| Crystal | Space group | Case | measured | Method | Theoretical E_gap [eV] |
|---|---|---|---|---|---|
| theta-Al₂O₃ (100) surface | - | slab thickness = 11.5 Å | bulk Al2O3 (θ, C2/m): band gap = 7.4 eV | DFT (PBEsol) | 4.4 |
| V₂MoO₈ | - | freestanding sheet | - | hybrid DFT (HSE06) | 2.5 |
| TiAl2 | Cmcm | (001) surface, 3.8 Å film | - | DFT (PBE) | 0.0 |
| GeBi2Te4 | R3m | sheet, 1 layer | bulk GeBi2Te4 (alloy, R-3m): band gap = 0.18 eV (10 K, photon-energy-dependent ARPES) | DFT (r2SCAN) | 0.6 |
| GdScSi2 | Amm2 | (010) surface, 6.3 Å film | - | DFT (PBE) | 0.0 |
| InGaP2 | P3m1 | (11-20) surface, 10.0 Å film | bulk Ga0.5In0.5P (alloy, F-43m): band gap = 1.92 eV (298 K, totally disordered alloy, near 1:1 Ga:In) | DFT (PBEsol) | 1.3 |
| tetragonal MgF₂ (001) surface | - | slab thickness = 7.6 Å | bulk MgF2 (P42/mnm): optical gap = 11.8 eV (single crystal, approximate one-photon absorption edge) | DFT (PBEsol) | 6.0 |
| In₂PAs | No. 1 | - | - | hybrid DFT (HSE06) | 0.9 |
| MgAg₂ | - | slab cut parallel to the (001) plane, ~10 Å slab cut parallel to the {0001} planes of the hexagonal parent structure | - | DFT (PBE) | 0.0 |
| Cs4H4Se3SO16 | P1 | - | - | PBE0@PBE | 6.5 |
| Rb₂S | - | slab cut parallel to the (111) plane, thickness ≈ 9 Å, K substituted for the outermost Rb | - | HSE06@PBE | 2.8 |
| In₂GaAs₃ (112̄0) surface | No. 156 | slab thickness = 4.3 Å | - | hybrid DFT (HSE06) | 2.2 |
| CsMgCl₃ (101̄0) surface | No. 194 | slab thickness = 6.2 Å | bulk CsMgCl3 (P63/mmc): band gap = 8.5 eV | DFT (LDA) | 5.7 |
| PbF₂ | No. 225 | - | band gap = 5.0 eV (CaF2 type, approximate) | HSE06@PBE | 5.7 |
| Hf₄AuZn | No. 12 | - | - | WC | 0.0 |
| Sn2SbGaTe5 | P3m1 | - | - | rVV10 | 0.0 |
| ZnIn₃Al₆ | No. 1 | - | - | DFT (PBEsol) | 0.0 |
| Ge₈S₄Te₃Se | No. 8 | - | - | DFT (LDA) | 0.5 |
| MoReS4 | Pmma | sheet, 2 layers | - | PBE+D3(BJ) | 0.0 |
| ScYAl₂N₄ | No. 156 | - | - | PBE0 | 4.0 |
| Na₂TiO₃ | No. 15 | - | - | WC | 3.4 |
| delafossite CuInO2 | R-3m | (11-20) surface, 10.1 Å film | - | HSE06+D3(BJ) | 1.4 |
| Tl₂TiF₆ (112̄0) surface | No. 164 | slab thickness = 8.8 Å | - | PBEsol+U | 3.9 |
| BiScSTe2 | R3m | - | - | r2SCAN+rVV10 | 0.9 |